DFT results

## CsLaSeTe in R3m, #160
r2SCAN meta-GGA results
hole conductivity effective mass (directional harmonic mean): 0.625 mₑ

## HfPtSSe3 in Pm, #6
r2SCAN+D3(BJ) results
remark: without LO-TO splitting
highest Γ-point phonon frequency: 372 cm⁻¹

## InLaSe2 in P21, #4
DFT (PBEsol) results
remark: doubtful: it relaxed to a cell whose proportions differ from the given one's by over 8%
formation energy: -1.35 eV atom⁻¹

## Ca2Cu3 in P-3m1, #164
HISS results
remark: without LO-TO splitting
highest Γ-point phonon frequency: 216 cm⁻¹

## CNNbW in Pmma, #51, on the lattice of TaNbCN
OFR2 results
electronic density of states near the Fermi level (within about 0.2 eV): 0.270 states/eV per atom

## LaO6PbSb in P312, #149
mBJ results
remark: doubtful
hole conductivity effective mass (directional harmonic mean): 2.715 mₑ

## Li2STe3Tl2 in C2, #5, +1% biaxial strain in the (001) plane
DD-r2SCANH+SOC results
calculated E_g: 1.36 eV

## LaN2 in I4/mmm, #139
DFT (PBEsol) results
remark: without LO-TO splitting
highest Γ-point phonon frequency: 1256 cm⁻¹

## A15 Fe in Pm-3n, #223, +2.4% biaxial strain in the (001) plane
r2SCAN meta-GGA results
remark: without LO-TO splitting
highest Γ-point phonon frequency: 392 cm⁻¹

## AuCu5Sn2 in Amm2, #38
DFT (PBEsol) results
mean atomic volume: 14.7 Å³ per atom

## AlB5N6 in P3m1, #156, at 5 GPa
HSE06 hybrid DFT results
calculated direct gap E_g,dir: 6.386 eV

## AlB2N3 in Cmc21, #36, +3% biaxial strain in the (001) plane
DFT (PBEsol) results
calculated E_g: 3.85 eV

## AlPtTa in I4mm, #107
HSE06 hybrid DFT results
remark: without LO-TO splitting
highest Γ-point phonon frequency: 360 cm⁻¹

## Au3GaLa2 in Pmm2, #25
HSE06 hybrid DFT results
bulk modulus B_0: 77 GPa

## TiOsTe in F-43m
PET-OMat-S+D3(BJ) (machine-learned potential) results
remark: doubtful
lattice thermal conductivity at 300 K, averaged over x, y and z: 30.64 W/(m K)
mean κ_lat of the monoisotopic crystal at T = 300 K: 31.55 W/(m K)

## O6PbTa2 in P4/mmm, #123
DFT-LDA results
lowest ω_opt(Γ) (< 0 if imaginary): -37.51 cm⁻¹
ε_∞ (isotropic average): 6.059
zero-frequency electronic refractive index (directional average): 2.462
n_e − n_o: -0.071

## ZnCdSn2P2As2 in C2
DFT (PBEsol) results
bulk modulus B_0: 63 GPa

## Cu2PbSe4Zn in I-42m, #121
DFT-LDA results
electronic density of states near the Fermi level (within about 0.2 eV): 0.303 states/eV per atom

## Nb in Im-3m, #229, +1% biaxial strain in the (001) plane
r2SCAN meta-GGA results
mean atomic volume: 18.2 Å³ per atom
observed: unstrained Nb (Im-3m): volume = 17.98 Å³/atom (diffraction)

## BiBr6Li2Tl in R-3, #148
DD-r2SCANH results
calculated E_g: 4.74 eV

## ScMoFe4 in F-43m
AM05+SOC results
net spin moment: 1.08 μB per atom

## AlAsBSb in R3m, #160
SevenNet-0 (machine-learned potential) results
remark: doubtful: it relaxed to a cell whose proportions differ from the given one's by over 8%; without LO-TO splitting
highest Γ-point phonon frequency: 567 cm⁻¹

## Ru7Rh in Fmm2
DFT-LDA results
mean atomic volume: 13.1 Å³ per atom

## I4LiSc in P2/m, #10
HSE06+D3 results
lattice constant a: 7.233 Å
unit-cell edge length b: 4.164 Å
cell parameter along the c axis: 7.405 Å
mass density: 4.366 g/cc
average nearest-neighbor distance: 2.878 Å
conventional unit cell angle β: 107.4 °